Simulation summary

r2SCAN+rVV10 predicts that InSbSe3 in Cmc21 has a ΔEf of -0.5 eV per atom.
r2SCAN+U predicts that CsFeF4 in P4/nmm has a ΔEf of -2.8 eV per atom.
r2SCAN predicts that O3 Rb2 Ti1 in Cmce has a ΔEf of -2.6 eV per atom.
r2SCAN+rVV10 predicts that Au1 P1 Sr2 in P21/m has a ΔEf of -1.1 eV per atom.
r2SCAN gives Cr2 Mg1 Se4 in Fd-3m a ΔEf of -1.0 eV per atom.
r2SCAN predicts that paracostibite CoSbS has a ΔEf of -0.4 eV per atom.
r2SCAN gives tetragonal ZrOS a ΔEf of -2.8 eV per atom.
r2SCAN+rVV10 gives As3 Ge1 In1 Zn1 in Cm a ΔEf of -0.2 eV per atom.
r2SCAN gives As4 Ga4 S1 Zn1 in R3m a ΔEf of -0.5 eV per atom.
r2SCAN predicts that Mn1 Te2 in Pnnm has a ΔEf of -0.4 eV per atom. As measured, Mn1 Te2 (Pa-3) has a formation enthalpy of -125 kJ/mol (at 298 K, from electromotive forces at 300–450 K).
r2SCAN+U gives Mn1 O6 Pt1 Te1 in P-31c a ΔEf of -1.3 eV per atom.
r2SCAN gives Cu3 S3 Ta1 Te1 in R3m a ΔEf of -0.6 eV per atom.